First-principles data

[r²SCAN] Ga₂IrTa₇ in No. 10: cell volume per atom = 16.8 A^3/atom
[r²SCAN+U] Mn₃HgO₇ in No. 2: cell volume per atom = 12.1 A^3/atom
[r²SCAN+rVV10] HgTe (mercuric telluride) in No. 59: cell volume per atom = 33.9 A^3/atom; vs measured: HgTe (F-43m): volume 33.70 Å³/atom (diffraction)
[r²SCAN+U] Ca₈Ni₁₅SiO₄₀ in No. 6: cell volume per atom = 12.8 A^3/atom
[r²SCAN] TlSc₃B₅ in No. 166: cell volume per atom = 12.2 A^3/atom
[HSE] LaYO3 in R-3: cell volume per atom = 16.5 A^3/atom
[r²SCAN] Ni₃Y in No. 122: cell volume per atom = 14.1 A^3/atom; vs measured: Ni3Y (R-3m): volume 14.57 Å³/atom (diffraction)
[r²SCAN+rVV10] Nb₃SeS₄ in No. 187: cell volume per atom = 18.9 A^3/atom
[r²SCAN] BiCuCs₂ in No. 63: cell volume per atom = 42.6 A^3/atom
[r²SCAN] SnHfCa₃O₇ in No. 26: cell volume per atom = 13.2 A^3/atom
[r²SCAN] Pb₂Zr₃Sc₂B₈ in No. 187: cell volume per atom = 13.3 A^3/atom
[r²SCAN] Hf7Nb2N9 in Fm-3m: cell volume per atom = 11.4 A^3/atom
[r²SCAN] Al₃Co₄Ta in No. 139: cell volume per atom = 12.2 A^3/atom
[r²SCAN] CuBe3 in R3m: cell volume per atom = 8.7 A^3/atom
[r²SCAN] TaTiHf₅MgN₁₀ in No. 8: cell volume per atom = 11.7 A^3/atom
[r²SCAN] Mn₂GeO₆ in No. 51: cell volume per atom = 9.2 A^3/atom
[r²SCAN] NbPtYO₆ in No. 33: cell volume per atom = 12.0 A^3/atom
[r²SCAN+rVV10] BiSrNa₃O₅ in No. 12: cell volume per atom = 13.6 A^3/atom
[r²SCAN+rVV10] rock-salt tin monotelluride: cell volume per atom = 31.7 A^3/atom; vs measured: volume 31.11 Å³/atom (diffraction)
[HSE] BaHfB₂O₆ in No. 148: cell volume per atom = 13.1 A^3/atom; vs measured: BaHfB2O6 (R3c): volume 13.00 Å³/atom (295 K, diffraction)
[r²SCAN] AlLa₂O₄ in No. 139: cell volume per atom = 12.8 A^3/atom
[r²SCAN+D4] Ac₇O₈Te₂ in No. 139: cell volume per atom = 25.0 A^3/atom
[r²SCAN+rVV10] Be₄Zn₂SeS₅ in No. 8: cell volume per atom = 16.3 A^3/atom
[HSE] CdGeO₃ (cadmium metagermanate) in No. 15: cell volume per atom = 13.2 A^3/atom; vs measured: volume 12.98 Å³/atom (diffraction)